Computed values

## hexagonal Ru3Co (P-6m2), biaxially strained by -2% in the (0001) plane
DFT-PBEsol results
cell parameter a: 2.606 Å
unit cell dimension c: 8.331 Å
calculated density: 12.27 g/cc
mean NN distance: 2.543 Å
largest Co–ligand distance in the first coordination shell: 2.606 Å

## monoclinic CdZn2SSe2 (Cm), uniaxial [100] strain of +1%
DFT-PBE results
cell parameter a: 13.70 Å
cell parameter along the b axis: 4.060 Å
unit cell dimension c: 5.782 Å
calculated density: 4.943 g/cc
mean NN distance: 2.446 Å
shortest Cd nearest-neighbour distance: 2.570 Å

## C49 zirconium disilicide
DFT-PBEsol results
cell parameter a: 3.673 Å
cell parameter along the b axis: 14.57 Å
unit cell dimension c: 3.659 Å
calculated density: 5.001 g/cc
mean NN distance: 2.566 Å
shortest Si nearest-neighbour distance: 2.411 Å
observed: a = 3.697, b = 14.74, c = 3.666 Å (powder, Debye-Scherrer X-ray diffraction, on the paper's own axes), density 4.88 g/cm³ (orthorhombic, theoretical density)

## monoclinic Ge2STe (Pm), biaxially strained by -0.8% in the (001) plane
DFT-PBE results
cell parameter a: 4.315 Å
cell parameter along the b axis: 3.974 Å
unit cell dimension c: 5.987 Å
calculated density: 4.953 g/cc
mean NN distance: 2.564 Å
shortest Ge nearest-neighbour distance: 2.441 Å

## trigonal WMoSTe3 (P3m1)
rVV10 results
cell parameter a: 3.492 Å
unit cell dimension c: 13.82 Å
calculated density: 7.904 g/cc
mean NN distance: 2.664 Å
shortest Te nearest-neighbour distance: 2.744 Å
largest Te–ligand distance in the first coordination shell: 2.768 Å

## rhombohedral Er2Cr15Al2 (R-3m)
DFT-PBE results
cell parameter a: 8.447 Å
unit cell dimension c: 12.65 Å

## monoclinic YNbO4 (yttrium orthoniobate) (P2/c)
DFT-PBEsol results
cell parameter a: 5.090 Å
cell parameter along the b axis: 5.395 Å
unit cell dimension c: 5.281 Å
calculated density: 5.662 g/cc
mean NN distance: 1.967 Å
conventional unit-cell parameter β: 96.11 °
observed: YNbO4 (C2/c): density 5.52 g/cm³

## A15 V3Si (Pm-3n)
DFT-r2SCAN results
cell parameter a: 4.678 Å
calculated density: 5.870 g/cc
mean NN distance: 2.408 Å
observed: a = 4.722 Å (A15, with 0.25% Fe, Mn), density 5.67 g/cm³ (X-ray)

## monoclinic BiSb3Se2Te4 (Cm), uniaxial [010] strain of +0.75%
PBE+D3(BJ) results
cell parameter a: 19.68 Å
cell parameter along the b axis: 4.250 Å
unit cell dimension c: 7.293 Å
calculated density: 6.825 g/cc
mean NN distance: 2.958 Å
shortest Sb nearest-neighbour distance: 2.801 Å

## monoclinic ZrPtS4 (P2/m), biaxially strained by -1% in the (100) plane
PBE+D3(BJ) results
cell parameter a: 5.655 Å
cell parameter along the b axis: 3.573 Å
unit cell dimension c: 5.771 Å
calculated density: 5.912 g/cc
mean NN distance: 2.447 Å
shortest S nearest-neighbour distance: 2.418 Å

## InBr (Cmcm)
DFT-r2SCAN results
cell parameter a: 4.577 Å
cell parameter along the b axis: 12.42 Å
unit cell dimension c: 4.580 Å
calculated density: 4.967 g/cc
mean NN distance: 2.990 Å
shortest Br nearest-neighbour distance: 2.990 Å
observed: a = 4.46, b = 12.39, c = 4.73 Å (diffraction, on the paper's own axes), density 4.96 g/cm³ (orthorhombic)

## orthorhombic HfTi3C2N2 (Pmm2), uniaxial [010] strain of +3%
DFT-PBEsol results
cell parameter a: 3.059 Å
cell parameter along the b axis: 4.447 Å
unit cell dimension c: 6.126 Å
calculated density: 7.454 g/cc
mean NN distance: 2.142 Å
shortest C nearest-neighbour distance: 2.113 Å

## SiGe (Imm2), +1% biaxial strain in the (001) plane
DFT-PBE results
cell parameter a: 3.992 Å
cell parameter along the b axis: 13.18 Å
unit cell dimension c: 6.814 Å
calculated density: 3.731 g/cc
mean NN distance: 2.418 Å
shortest Si nearest-neighbour distance: 2.406 Å

## monoclinic Cu7Zn (P2/m), uniaxial [100] strain of -2%
DFT-PBEsol results
cell parameter a: 4.301 Å
cell parameter along the b axis: 2.571 Å
unit cell dimension c: 8.468 Å
calculated density: 9.225 g/cc
mean NN distance: 2.502 Å
shortest Zn nearest-neighbour distance: 2.505 Å

## rock-salt HfN (Fm-3m), at 1.5 GPa
DFT-PBEsol results
cell parameter a: 4.489 Å
calculated density: 14.13 g/cc
mean NN distance: 2.245 Å
shortest N nearest-neighbour distance: 2.245 Å
largest N–ligand distance in the first coordination shell: 2.245 Å
ΔV/V: -0.515 %
observed: HfN (cubic, Fm-3m) at ambient pressure: density 13.8 g/cm³ (298 K); HfN (fcc, Fm-3m) at ambient pressure: a = 4.52 Å

## AlB3N4 (Pmm2), at 2 GPa
rev-vdW-DF2 results
cell parameter a: 2.640 Å
cell parameter along the b axis: 6.089 Å
unit cell dimension c: 4.711 Å
calculated density: 2.531 g/cc
mean NN distance: 1.500 Å
shortest N nearest-neighbour distance: 1.366 Å

## trigonal Mg6S3Te2Se (P31m), biaxially strained by -0.5% in the (0001) plane
DFT-PBE results
cell parameter a: 7.349 Å
unit cell dimension c: 6.926 Å
calculated density: 2.954 g/cc
mean NN distance: 2.534 Å
shortest Te nearest-neighbour distance: 2.738 Å
largest Te–ligand distance in the first coordination shell: 2.818 Å

## orthorhombic SnSi3C2Ge2 (Cmm2), under an applied pressure of 5 GPa
DFT-r2SCAN results
cell parameter a: 6.243 Å
cell parameter along the b axis: 7.636 Å
unit cell dimension c: 5.239 Å
calculated density: 4.950 g/cc
mean NN distance: 2.055 Å
shortest Si nearest-neighbour distance: 1.881 Å

## monoclinic ScSb3Se2Te4 (Pm)
PBE+D3(BJ) results
cell parameter a: 7.232 Å
cell parameter along the b axis: 4.114 Å
unit cell dimension c: 10.11 Å
calculated density: 6.142 g/cc
mean NN distance: 2.846 Å
conventional unit-cell parameter β: 104.1 °

## monoclinic AsB3O6 (C2), uniaxial [001] strain of +3%
DFT-r2SCAN results
cell parameter a: 6.947 Å
cell parameter along the b axis: 5.091 Å
unit cell dimension c: 6.468 Å
calculated density: 3.062 g/cc
mean NN distance: 1.410 Å
shortest As nearest-neighbour distance: 1.766 Å

## GeBiSbTe4, two-dimensional structure
DFT-PBEsol results
cell parameter a: 4.230 Å
mean NN distance: 2.971 Å
thickness d from the bottommost to the topmost atom: 11.04 Å

## orthorhombic IrCu3Al8 (C222)
DFT-r2SCAN results
cell parameter a: 4.861 Å
cell parameter along the b axis: 8.464 Å
unit cell dimension c: 8.605 Å
calculated density: 5.616 g/cc
mean NN distance: 2.521 Å
shortest Ir nearest-neighbour distance: 2.431 Å

## CrPS4, sheet
DFT-PBEsol results
cell parameter a: 7.164 Å
cell parameter along the b axis: 10.79 Å
mean NN distance: 2.107 Å
thickness d from the bottommost to the topmost atom: 3.629 Å
shortest Cr nearest-neighbour distance: 2.362 Å
largest Cr–ligand distance in the first coordination shell: 2.413 Å

## orthorhombic PtNiAl2 (Pmn2_1), uniaxial [010] strain of -4.5%
DFT-PBE results
cell parameter a: 4.208 Å
cell parameter along the b axis: 4.984 Å
unit cell dimension c: 5.242 Å
calculated density: 9.297 g/cc
mean NN distance: 2.524 Å
shortest Al nearest-neighbour distance: 2.490 Å